First-principles data

## (110)-oriented monoclinic Sr2Sc2O5 surface [C2/m, No. 12], 7.7 Å film
hybrid DFT (HSE06) results
calculated bandgap: 3.94 eV

## triclinic magnesium titanium trioxide [P-1, No. 2]
MACE-MPA-0 (machine-learned potential) results
remark: without LO-TO splitting
highest-frequency Γ mode without LO–TO splitting: 815 cm⁻¹
lab value: MgTiO3 (R-3): highest zone-centre phonon = 714 cm⁻¹ (powder, 293 K, Raman spectroscopy)

## tetragonal Ti5Mo3 [P4/mmm, No. 123]
DFT-PBEsol results
formation enthalpy: -0.06 eV atom⁻¹

## K2CaSnO4 [P2/m], neutral Ca-on-K antisite (site 2 of 2), 32-atom cell
DFT (r2SCAN) results
mean outward relaxation of the nearest neighbours around the defect: -0.175 Å
maximum change in position of a host atom: 0.204 Å